revPBE gives monoclinic germanium phosphide (remark: it relaxed far from the starting structure) a lattice constant a of 21.884 Å, a lattice constant b of 3.677 Å, a lattice constant c of 12.137 Å and a cell angle β of 124.43 degrees. As measured, it has a = 15.195, b = 3.634, c = 9.194 Å (single crystal, single-crystal X-ray diffraction, on the paper's own axes).
r²SCAN predicts that trigonal lithium hexafluorozirconate (remark: the highest of several in any direction) has a LO phonon at Γ of 634 cm⁻¹.
r²SCAN predicts that lithium perchlorate (LiClO$_{4}$) [#62] has a formation energy of -0.62 eV per atom. Experimentally, it has a formation enthalpy of -382.2 kJ/mol (298 K).
HSE06 gives zinc-blende boron arsenide a calculated band gap of 1.83 eV. Experiment gives it a band gap of 1.82 eV (cubic (zinc blende), single crystal, 300 K, UV-visible absorption).
PBE0 gives rutile MgF2 [P42/mnm] a calculated least direct gap of 10.16 eV. As measured, it has a band gap of 12.4 eV (reflectance).
HSE06 predicts that gallium antimonide (GaSb) has a highest phonon at Γ with LO-TO splitting of 235 cm⁻¹ and a LO phonon at Γ of 235 cm⁻¹. When it is measured, the zone-centre LO phonon is 29.4 meV (polycrystal, 300 K, infrared reflectivity).
PBE+U predicts that crednerite (MnCuO$_{2}$) has a lattice constant a of 5.771 Å, a lattice constant b of 2.950 Å, a lattice constant c of 5.903 Å and a cell angle β of 103.90 degrees. When it is measured, a = 5.592, b = 2.883, c = 5.892 Å (on the paper's own axes).
revTPSS predicts that barringerite (diiron phosphide) has a volume of 10.7 Å³ per atom. In experiments on Fe2P (P-62m), the volume is 11.42 Å³/atom (85 K, diffraction).